Computed values

* γ-TiCu (P4/nmm, tetragonal): PET-OMat-S (machine-learned potential) formation energy -0.15 eV/atom [measured: formation enthalpy -22.25 kJ/mol (calorimetry)]
* orthorhombic TiTaCu2 (Pmmm, orthorhombic): WC density of states within about 0.2 eV of the Fermi level 0.937 states/eV per atom, mean Fermi velocity 4.008 10⁵ m/s